Computed values

| crystal | space group | case | method | result | measured |
|---|---|---|---|---|---|
| Ta<sub>2</sub>O<sub>5</sub> (tantalum(V) oxide) | Cmmm, no. 65 | (010) surface plane, 13.1 Å thin film | PBE | computed lowest direct bandgap 1.930 eV | bulk Ta2O5 (Amm2): band gap 4.0 eV (powder, diffuse reflectance) |
| MgZnAl4O8 | F-43m | - | HSE06@PBE | computed band-gap energy 6.38 eV | - |
| Ta<sub>2</sub>ZrHfSe<sub>8</sub> | - | 2D sheet | PBE | average nearest-neighbour interatomic distance 2.631 angstrom; geometric thickness (center to center of the outermost atoms) 3.268 angstrom; lattice parameter along the a axis 7.251 angstrom; b lattice parameter 12.61 angstrom; mean nearest-neighbour (NN) distance of hafnium for a coordination number of 6 2.674 angstrom; mean nearest-neighbour (NN) distance of zirconium for a coordination number of 6 2.691 angstrom | - |
| NiPtCo<sub>2</sub>Fe<sub>2</sub>(010) surface | Amm2, no. 38 | 7.3 Å thin film | PBEsol | total magnetic moment per atom 1.70 Bohr magnetons per atom | - |
| NbC (niobium(IV) carbide) | P6<sub>3</sub>/mmc, no. 194 | (10-10) surface plane, 6.4 Å thin film | LDA | DOS within ~0.2 eV of E<sub>F</sub> 0.609 states/eV per atom | - |
| alpha-LiAlO2 | R-3m | (11-20) surface, 14.0 Å film | AM05 | valence band maximum below the vacuum level 5.73 eV | - |
| SnGeSi<sub>4</sub> | C222<sub>1</sub>, no. 20 | - | LDA | ΔH<sub>f</sub> 0.08 eV atom⁻¹ | - |
| SnSiC<sub>2</sub> | R3m, no. 160 | Pb dopant on a Si site (Pb<sub>Si</sub>), 1 out of 7 | PBE | substitutional energy 2.57 eV | - |
| tetragonal lanthanum vanadate | - | - | PBE | lattice parameter along the a axis 7.530 angstrom; c-axis length 6.562 angstrom; theoretical density 4.531 g/cm^3; average nearest-neighbour interatomic distance 1.853 angstrom; separation of the closest pair of atoms 1.725 angstrom | a = 7.458, c = 6.542 Å (X-ray diffraction) |
| greenockite (cadmium(II) sulfide) | - | (11-20) surface plane, 8.4 Å thin film | SevenNet-l3i5+D3(BJ) (machine-learned potential) | surface energy γ 0.50 J m⁻² | - |
| HfNF | Pmn2<sub>1</sub>, no. 31 | - | PBE | ΔH<sub>f</sub> -2.38 eV atom⁻¹ | - |
| Hf3CN2 | P-3m1 | (10-10) surface, 5.6 Å film | PBEsol | DOS within ~0.2 eV of E<sub>F</sub> 0.461 states/eV per atom | - |